Computed values

monoclinic yttrium orthoniobate in P2$_1$, (100) facet, 5.1 Å slab by DFT-PBE → ionization potential 6.83 eV
Hf3ZrS4Se4 in Pm, sheet, 1 layer by DFT-HSE06 → ionization potential 6.31 eV
strontium monosulfide, (001) thin film, thickness ≈ 12 Å, Mg substituted for the outermost Sr by DFT-PBEsol → ionization potential 5.83 eV
orthorhombic ordered Ga$_{0.6}$Al$_{0.4}$As in Imm2, (100) facet, 8.1 Å slab by PBEsol+D3(BJ) → ionization potential 5.15 eV
trigonal Ge$_2$SbAlSe$_5$ in P3m1, isolated sheet, 1-layer-thick film by rev-vdW-DF2 (remark: doubtful) → ionization potential 4.96 eV
cubic lithium alanate in P$\bar{4}$3m, (110) facet, 5.7 Å slab by DFT-PBEsol → ionization potential 6.99 eV
orthorhombic ordered Mg$_{0.5}$Zn$_{0.5}$F$_2$ in Cmmm, (100) facet, 6.7 Å slab by DFT-PBE → ionization potential 9.17 eV
Sn2SeSO8, sheet by SCAN (remark: doubtful) → ionization potential 8.22 eV
beta-tritin tetranitride in P6$_3$/m, (0001) facet, 8.6 Å slab by DFT-PBEsol → ionization potential 5.79 eV [experiment: Sn3N4 (Fd-3m): ionisation energy 5.9 eV (film)]
tetragonal K$_2$HgO$_2$ in I4/mmm, (100) facet, 5.8 Å slab by HSE06@PBE → ionization potential 4.32 eV
GeSSe, sheet by r2SCAN+D3(BJ)-ATM → ionization potential 6.06 eV
trigonal SrAs$_2$O$_6$ in P$\bar{3}$1m, (11$\bar{2}$0) facet, 7.4 Å slab by DFT-PBE → ionization potential 7.25 eV
β-GaSe in P63/mmc, sheet, 3 layers by DFT-r2SCAN → ionization potential 5.58 eV [experiment: GaSe (P-6m2): ionisation energy 5.4 eV (ultraviolet photoemission in ultrahigh vacuum)]
rhombohedral ordered ZnS$_{0.6}$Se$_{0.4}$ in R3m, (11$\bar{2}$0) facet, 3.9 Å slab by DFT-PBEsol → ionization potential 6.02 eV
GaS in P-6m2, sheet, 1 layer by revPBE → ionization potential 6.14 eV [experiment: GaS (P63/mmc): ionisation energy 6.5 eV (ultraviolet photoemission in ultrahigh vacuum)]
rhombohedral ordered Cd$_{0.5}$Zn$_{0.5}$S in R3m, (11$\bar{2}$0) facet, 7.9 Å slab by vdW-DF-cx → ionization potential 6.10 eV
trigonal ordered Cd$_{0.25}$Zn$_{0.75}$O in P3m1, (11$\bar{2}$0) facet, 6.6 Å slab by HSE06@PBE → ionization potential 7.33 eV
Janus SnSSe, isolated sheet, 2-layer slab by HSE06@PBE (remark: doubtful) → ionization potential 6.83 eV
PdSeS in P212121, (010) surface, 5.8 Å film by DFT-PBEsol → ionization potential 5.39 eV
WSSe, isolated sheet by HSEsol (remark: doubtful) → ionization potential 5.56 eV
trigonal Sn$_2$GeSe$_6$ in P$\bar{3}$1m, isolated sheet, 2-layer slab by r2SCAN+D3(BJ) → ionization potential 6.16 eV
rock-salt magnesium monoxide, (001) facet, 4.2 Å slab by DFT-HSE06 → ionization potential 6.36 eV [experiment: MgO (Fm-3m): ionisation energy 9.1 eV (UPS)]
orthorhombic ordered Sn$_{0.5}$Si$_{0.5}$O$_2$ in Cmmm, (010) facet, 6.4 Å slab by LAK → ionization potential 7.91 eV
NbSeSI$_2$, isolated sheet by LDA+SOC → ionization potential 5.33 eV
stishovite (silicon(IV) oxide), (100) facet, 10.6 Å slab by DFT-PBE → ionization potential 8.58 eV [experiment: SiO2 (amorphous): ionisation energy 9.4 eV]
SnSb$_2$S$_2$Te$_2$, neutral sulfur-on-tellurium antisite defect (next to 3 Sb) in a sheet, in-plane strain ε$_{xx}$ = ε$_{yy}$ = -0.5%, 28 atoms per cell by DFT-PBE (remark: doubtful) → ionization potential 4.56 eV
rhombohedral PbSnSeTe in R3m, (11$\bar{2}$0) facet, 6.7 Å slab by LAK → ionization potential 4.48 eV
FeOCl-type titanium nitride bromide, isolated sheet, 2-layer slab by DFT-PBEsol → ionization potential 6.37 eV
orthorhombic SrSnS$_3$ in Pnma, (010) facet, 3.9 Å slab by DFT-PBEsol → ionization potential 6.53 eV
tetragonal SiS2 in I-42d, (110) surface, 9.5 Å film by DFT-HSE06 → ionization potential 7.50 eV
monoclinic InGaO3 in C2/m, (001) surface, 11.8 Å film by rev-vdW-DF2 → ionization potential 6.79 eV
monoclinic diarsenic triselenide in P2$_1$/c, isolated sheet, 1-layer-thick film by DFT-HSE06 → ionization potential 5.75 eV